Simulation summary

Formula	Space group	System	Method	Remark	Volume per atom [Å³ per atom]	observed
Si₃H	P3̄m1	-1% equibiaxial strain in (0001)	DFT-LDA	-	17	-
SnGe3	P-6m2	+2% biaxial strain in the (0001) plane	GFN1-xTB (tight binding)	-	27	-
KO₄I	F4̄3m	-	MACE-MPA-0 (machine-learned potential)	-	24	KO4I (I41/a): volume = 17.49 Å³/atom (diffraction)
VC (vanadium(IV) carbide)	P6₃/mmc	starting from the NiAs-type structure	DFT-LDA	-	9	VC (Fm-3m): volume = 9.14 Å³/atom (diffraction)
brannerite-type manganese(II) metavanadate	C2/m	-2% equibiaxial strain in (010)	DFT (PBEsol)	-	11	unstrained MnV2O6 (C2/m): volume = 11.39 Å³/atom (diffraction)
YGa₃O₆	R3	-	MACE-MPA-0+D3(BJ) (machine-learned potential)	-	11	-
BaSr₂Cr₂O₆	I4/mmm	-	PBE+U	-	15	-
MnTe (manganese monotelluride)	P6₃/mmc	under uniaxial strain of +2% in the [112̄0] direction	DFT (PBEsol)	not the ground state; doubtful	21	unstrained MnTe (Fm-3m): volume = 26.73 Å³/atom (diffraction)
LuOs₂Si₂	I4/mmm	+1.5% equibiaxial strain in (100)	PET-OMat-S (machine-learned potential)	-	17	-
TaNbO₄	Cmmm	-	CHGNet 0.3.0 (machine-learned potential)	-	12	-
Zr2S3Se	P3m1	-	PBE+D3(BJ)	-	23	-
Ti₂CoNiGe₂	Pmn2₁	-	PET-OMat-S (machine-learned potential)	-	14	-